At the RPBE level, the (010) surface plane of cotunnite-type CaH₂ (thickness t = 5.3 Å) shows a conduction band minimum below the vacuum level of 1.20 eV.
According to DFT (PBE), a (010)-oriented film of CaF₂ (ca. 8 Å thick) has an a of 3.539 Å, a unit-cell parameter b of 5.982 Å, an average distance from each atom to its closest neighbor of 2.242 Å and an out-of-plane distance between the outermost atoms of 7.022 Å.
At the DFT (PBE) level, a neutral Al vacancy in MoSi2-type AlAu2 [I4/mmm] (27-atom cell) shows a near-Fermi-level density of states (DOS, window half-width ≈ 0.4 eV) of 0.290 states/eV per atom.
At the DFT (PBEsol) level, F-site O (OF) in rutile-type NiF₂ (-0.8% (001) epitaxial strain, dopant fraction 1/16) shows a substitution energy E_sub of 1.60 eV.
According to PET-MAD-S 1.6 (machine-learned potential), an ultrathin sheet of Sn₂HfTe₅Se has an alloy formation energy referenced to the corresponding HfSn₂Se₆ and HfSn₂Te₆ sheets of -10.33 meV atom⁻¹.
According to DFT (PBEsol), Sr₃Ba₃P₄O₁₆ [C2/m, no. 12] has an a of 14.00 Å, a unit-cell parameter b of 5.500 Å, a unit-cell parameter c of 9.469 Å and an interaxial angle β in the conventional cell of 103.5 °.
According to SevenNet-0 (machine-learned potential), AlInO₃ [R3c, no. 161] has an average volume per atom of 10.6 Å3/atom.
At the r2SCAN meta-GGA level, a neutral Mn vacancy (VMn) in C1b PtMnSb (cell size N_atoms = 24) shows a near-Fermi-level density of states (DOS, window half-width ≈ 0.4 eV) of 0.400 states/eV per atom, a near-EF spin polarization of 19.43 %, a cell spin magnetic moment of 28.35 μ_B and a maximum spin magnetic moment on a single atom of 4.120 μ_B.
At the PET-OMAD-S (machine-learned potential) level, Ga substituting for Al (site 2 of 2) in D022 ZrAl3 [I4/mmm] (1 in 27) shows a substitution energy E_sub of -0.09 eV.
At the DFT (PBEsol) level, the (10-10) surface of FePd [P63/mmc] (6.9 Å film) shows a vacuum work function of 4.90 eV.
At the DFT (PBEsol) level, an ultrathin sheet of GeC shows an a of 3.234 Å and an out-of-plane distance between the outermost atoms of 0.000 Å.
According to DFT (PBEsol), CaBAs [C2/m, no. 12] has a near-Fermi-level density of states (DOS, window half-width ≈ 0.2 eV) of 0.719 states/eV per atom.
According to Tersoff (force field), Si₃Ge₅ [P1, no. 1] has an average volume per atom of 19.9 Å3/atom.
According to DFT (PBE), the (100) surface plane of NiCoBaAs₂ [I4̄m2, no. 119] (thickness t = 6.1 Å) has a calculated band gap Eg of 0.00 eV.
According to DFT-LDA, a neutral Ag interstitial (Agᵢ) in AlAg [R3̄m, no. 166] (Ag-rich environment, 32 atoms per supercell) has a formation energy E_f of 2.47 eV.
According to SevenNet-0 (machine-learned potential), NiPd [P-3m1] has an average volume per atom of 13.3 Å3/atom.
At the PET-OMAD-S+D3(BJ) (machine-learned potential) level, Sb₈Te₃Se₃ [C2/m, no. 12] shows a ΔEf of -0.12 eV atom⁻¹.
According to DFT (PBEsol), the (110) surface of PdFe3 [Fm-3m] (6.2 Å film) has an average distance from each atom to its closest neighbor of 2.487 Å, a film thickness (nucleus to nucleus) of 4.165 Å and a minimum interatomic distance of 2.450 Å.
At the r²SCAN+rVV10 level, a neutral Bi interstitial (Biᵢ) in half-Heusler BiPtY (cell size N_atoms = 24) shows a calculated highest occupied to lowest unoccupied eigenvalue gap of 0.000 eV.
According to DFT-LDA, the (010) surface plane of BiSbSTe₂ [C2/m, no. 12] (thickness t = 6.3 Å) has an E_vac − E_VBM of 4.88 eV.
According to DFT (PBEsol), CuAu-ordered AlGaAs₂ has an a of 4.024 Å, a unit-cell parameter c of 5.684 Å, a crystal density of 4.449 g/cc, an average distance from each atom to its closest neighbor of 2.461 Å and an average nearest-neighbor distance around As (CN = 4) of 2.463 Å.
According to PBE+D3(BJ), As2Se3 [P21/c] has an average volume per atom of 23.9 Å3/atom. As measured, As2Se3 (P21/c) has a volume of 25.62 Å³/atom (diffraction).
According to DFT (PBEsol), the (112̄0) surface plane of SnZnTe₃ [R3m, no. 160] (thickness t = 4.2 Å) has a γ_surf of 0.14 J m-2.
According to WC, the (110) surface of ZrPtGe [F-43m] (8.7 Å film) has an E_vac − E_VBM of 3.63 eV.
According to r2SCAN meta-GGA, Ge substituting for In in corundum-type In2O3 [R-3c] (1 in 16) has an a of 5.491 Å, a unit-cell parameter c of 14.52 Å, a mean distance between the dopant and its 6 nearest neighbours of 1.967 Å and a relative change in volume per atom of -0.921 %.
At the DFT-LDA level, A15 Mo₃Ge shows a near-Fermi-level density of states (DOS, window half-width ≈ 0.4 eV) of 0.497 states/eV per atom.
According to DFT (PBE), SnGe₃ [P6₃mc, no. 186] has an a of 4.230 Å and a unit-cell parameter c of 13.88 Å.
According to r2SCAN meta-GGA, the (112̄0) surface plane of Mn₂SrAs₂ [P3̄m1, no. 164] (thickness t = 7.9 Å) (remark: not the ground state; doubtful) has a vacuum work function of 3.36 eV.
According to PET-OMat-S (machine-learned potential), neutral antisite Se on the Cl sublattice (SeCl) in BaK₃Se₂Cl [P4/mmm, no. 123] (28-site supercell, all Δμ = 0 relative to the elemental phases) has a formation energy E_f of 2.42 eV.
According to DFT (PBEsol), CoFeBeSi [F4̄3m, no. 216] (remark: without LO-TO splitting) has a highest Γ-point phonon frequency of 469 cm^-1.
At the revTPSS level, the (112̄0) surface plane of wurtzite MgSe (thickness t = 6.3 Å) shows a conduction band minimum below the vacuum level of 2.96 eV.
At the DFT (PBEsol) level, NbPS [Immm] shows a crystal density of 5.477 g/cc, an average distance from each atom to its closest neighbor of 2.450 Å and an average nearest-neighbor distance around S (CN = 4) of 2.569 Å. Experimentally, it has a density of 5.29 g/cm³ (powder).